DFT results

Compound & Symmetry & Method & Remark & Result & lab value \\
\hline
tetragonal SrMg$_3$SiN$_4$ & I4$_1$/a, tetragonal & SCAN & - & unit-cell edge length a 11.490 Å; c-axis length 13.496 Å & a = 11.495, c = 13.512 Å (293 K, diffraction) \\
orthorhombic Al$_2$W$_3$O$_{12}$ & - & optB88-vdW & without LO-TO splitting & ω$_{max}$(Γ) 1028 cm⁻¹ & - \\
cubic Mo$_3$Sb$_7$ & Im$\bar{3}$m, cubic & LAK & - & E$_f$ 0.09 eV/atom & - \\
K2Au2SnS4 & P-1 & HSEsol & - & unit-cell edge length a 7.306 Å; lattice parameter b 8.199 Å; c-axis length 9.135 Å; unit-cell parameter α 72.18 deg; lattice angle β 82.61 deg; γ 68.86 deg & - \\
hexagonal Na$_2$O$_2$ & P$\bar{6}$2m, hexagonal & HSE06+D3 & - & calculated E$_g$^dir 4.67 eV & - \\
filled skutterudite CaFe$_4$Sb$_{12}$ & - & HSEsol & - & Fe spin magnetic moment m$_s$ 1.91 μB & - \\
orthorhombic Rb$_3$Ti$_3$O(PO$_4$)$_3$(P$_2$O$_7$) & Pca2$_1$, orthorhombic & B3LYP & - & volume per atom 14.2 Å3/atom & - \\
Ba3Sr2Ti5O15 & C2/m & B3LYP & - & calculated E$_g$^dir 3.65 eV & Ba0.6Sr0.4TiO3 (alloy, Pm-3m): smallest direct gap = 3.55 eV (film, optical transmission) \\
orthorhombic Ba$_2$YCu$_3$O$_7$ & Pmmm, orthorhombic & r²SCAN & - & P-wave velocity 5.76 km/s; shear sound velocity 3.19 km/s; Debye temperature T$_D$ 442 K & longitudinal speed of sound = 4.2 km/s (ceramic, 300 K), transverse speed of sound = 2.6 km/s (ceramic, 300 K), Debye temperature = 410 K (calorimetric, C/T vs T^2 fit, T^2 = 25-81 K^2, Schottky part omitted, low-temperature specific heat) \\
orthorhombic YTe$_3$ & Cmcm, orthorhombic & vdW-DF-cx & - & unit-cell edge length a 4.297 Å; lattice parameter b 25.334 Å; c-axis length 4.304 Å & - \\
FeGe(OH)6 & P1 & revPBE+D3 & D3 may have made this false & Fe spin magnetic moment m$_s$ 3.42 μB & - \\
LiCrGe$_2$O$_6$ pyroxene & - & rVV10 & - & unit-cell edge length a 9.692 Å; lattice parameter b 8.799 Å; c-axis length 5.392 Å; lattice angle β 103.15 deg & a = 9.792, b = 8.715, c = 5.335 Å (monoclinic pyroxene, low-temperature, 2 K, neutron powder diffraction, on the paper's own axes) \\
GdRh2Si2 & I4/mmm & optB88-vdW & - & E$_f$ -1.05 eV/atom & - \\
hexagonal CaTa$_4$O$_{11}$ & P6$_3$22, hexagonal & BLYP & - & volume per atom 13.5 Å3/atom & volume = 12.81 Å³/atom (diffraction) \\
B1 PbSe & - & MS2 & - & bulk modulus K 54 GPa & bulk modulus = 54.1 GPa (298 K) \\
double perovskite Ba$_2$MgWO$_6$ & - & revPBE+D3 & of the electrons alone, at long wavelengths & refractive index 2.13; optical birefringence 0.000 & - \\
Mo & Im-3m & RPBE & - & C33 448 GPa; C44 97.9 GPa; C66 97.9 GPa & C44 = 108 GPa (single crystal) \\
Ti2GaN & P63/mmc & PET-MAD, Reuss's bound at 300 K, on a structure that the potential relaxed and DFT didn't & - & bulk modulus K 134 GPa & bulk modulus = 189 GPa (hexagonal, fit to compression data up to about 50 GPa) \\
monoclinic Li$_2$In$_2$GeSe$_6$ & Cc, monoclinic & rev-vdW-DF2 & - & unit-cell edge length a 12.797 Å; lattice parameter b 7.466 Å; c-axis length 12.763 Å; lattice angle β 110.22 deg & a = 12.723, b = 7.453, c = 12.67 Å (single crystal, 296 K, single-crystal diffraction, on the paper's own axes) \\
monoclinic KZn4(BO3)3 & P2/c & HSE & - & E$_f$ -2.06 eV/atom & - \\
cubic Mg$_2$Ge & - & OFR2 & - & E$_f$ -0.32 eV/atom & formation enthalpy = -27.53 kcal/mol, or -0.3979 eV/atom (298 K) \\
A15 V$_3$Sn & Pm$\bar{3}$n, cubic & rVV10 & - & E$_f$ -0.01 eV/atom & formation enthalpy = -66.9 kJ/mol (cubic, 298 K) \\
hexagonal CsMnBr$_3$ & P6$_3$/mmc, hexagonal & LAK & - & calculated E$_g$^dir 3.60 eV & - \\
o-TbMnO$_3$ & - & RPBE & - & volume per atom 12.0 Å3/atom & volume = 11.43 Å³/atom (diffraction) \\